trigonal ordered In0.5Ga0.5BN2 in P3m1, trigonal by PBEsol → conduction-band effective mass 0.31 m0
monoclinic ordered Hf0.75Zr0.25S2 in P2/m, monoclinic by r2SCAN (remark: doubtful) → conduction-band effective mass 0.59 m0
SnSe2 (tin(IV) selenide), 2D sheet, isotropic in-plane strain of +3% by r2SCAN → conduction-band effective mass 0.35 m0
monoclinic ZrSi2N4 in Pm, monoclinic, uniaxial ε_[010] = -3.6%, ε_⊥ = 0 by PBE (remark: doubtful: the k-points may have missed a band edge, or a crossing of bands) → conduction-band effective mass 1.08 m0
monoclinic ordered Ga0.5Al0.5P0.75As0.25 in Pm, monoclinic, biaxially strained by +1.2% in the (100) plane by PBE+D3(BJ) (remark: doubtful) → conduction-band effective mass 0.39 m0
trigonal ordered GaTe0.25Se0.75 in P3m1, trigonal by PBE+D3(BJ) → conduction-band effective mass 0.09 m0
Sn2S3Se in Imm2 by r2SCAN → conduction-band effective mass 0.39 m0
ordered Hf0.5Zr0.5Se2, 2D sheet by PBE (remark: doubtful) → conduction-band effective mass 0.30 m0
double perovskite barium yttrium niobate, biaxially strained by +1% in the (111) plane by LDA (remark: doubtful: the result may have an error that comes from the set-up or the analysis) → conduction-band effective mass 0.65 m0
Ga6Al2P7As in P3m1 by r2SCAN → conduction-band effective mass 0.30 m0
Li8SiGeO8 in Amm2, -0.8% uniaxial strain along [010] by PBE → conduction-band effective mass 0.64 m0
anti-CdCl2-type cesium monoxide by r2SCAN → conduction-band effective mass 0.38 m0
β-tridymite silicon dioxide in P6_3/mmc, hexagonal, uniaxial ε_[11-20] = +2.4%, ε_⊥ = 0 by r2SCAN → conduction-band effective mass 0.59 m0 [observed: SiO2 (amorphous): electron mass 0.5 m_e (film, tunnelling effective mass, thermally grown thin oxide, Fowler-Nordheim tunnelling)]
SnWO5 in Pmc21, -2% uniaxial strain along [001] by PBEsol → conduction-band effective mass 1.31 m0
orthorhombic ordered In0.75Ga0.25P in Pmm2, orthorhombic, biaxially strained by -1.5% in the (001) plane by PBEsol → conduction-band effective mass 0.07 m0
tetragonal Th2N2S in I4/mmm, tetragonal by PBEsol (remark: doubtful) → conduction-band effective mass 0.79 m0
monoclinic Sr2SiN2Cl2 in C2/m, monoclinic by PBE → conduction-band effective mass 0.46 m0
tetragonal K2SnBr6 (potassium hexabromostannate(IV)) in P4/mnc, tetragonal by PBE → conduction-band effective mass 0.51 m0
AgAlO2 in R3m, at 3 GPa by RPBE+D3+SOC → conduction-band effective mass 0.33 m0
rhombohedral ordered Na0.5Li0.5Ta0.5Nb0.5O3 in R3, rhombohedral, biaxially strained by +0.75% in the (0001) plane by PBE → conduction-band effective mass 1.17 m0
trigonal ordered Sn0.25Ge0.25Si0.5O2 in P3, trigonal, +2.4% biaxial strain parallel to (0001), zero out-of-plane strain by r2SCAN → conduction-band effective mass 0.65 m0
GeSi2N4 in P21/m, +0.8% biaxial strain in the (001) plane by GFN1-xTB (tight binding) → conduction-band effective mass 1.05 m0
ZnSiO3 in Imm2 by r2SCAN → conduction-band effective mass 0.36 m0
α-gallia by LDA → conduction-band effective mass 0.24 m0 [observed: Ga2O3 (alpha (corundum, rhombohedral), R-3c): electron mass 0.297 m_e (film, in the basal plane, infrared ellipsometry)]